First-principles data

We ran rSCAN on B3 beryllium selenide (-2.25% biaxial strain in the (001) plane, other dimensions held) and found that its effective mass of electrons is 0.34 m_0.

We ran PBE0@PBE on rock-salt lithium fluoride (+0.5% biaxial strain in the (111) plane) and found that its computed Eg is 12.19 eV. Measurements on unstrained LiF (NaCl structure, Fm-3m) find a band gap of 13.6 eV.

We ran MEAM (force field) on B2 PdCu (-2% uniaxial strain along [110]) and found that its ΔE vs. the undeformed cell is 0.785 meV/atom and its axial stress under uniaxial loading (tensile positive) is -0.827 GPa.

We ran DFT (PBEsol) on NaInO₂ (sodium indate) in R-3m (+1% uniaxial strain along [0001], other dimensions held) and found that its computed min. direct gap is 2.019 eV. Experimentally, unstrained NaInO2 (rhombohedral delafossite, R-3m) has a band gap of 3.9 eV (powder, diffuse reflectance spectroscopy).